Simulation summary

Compound  Symmetry  Theory  a-axis length [Å]  b [Å]  c-axis lattice parameter [Å]  experiment
Ba2InSbSe5  Cmc21, orthorhombic  vdW-DF2  4.466  19.860  13.646  a = 4.305, b = 18.968, c = 13.034 Å (153 K, X-ray diffraction, on the paper's own axes)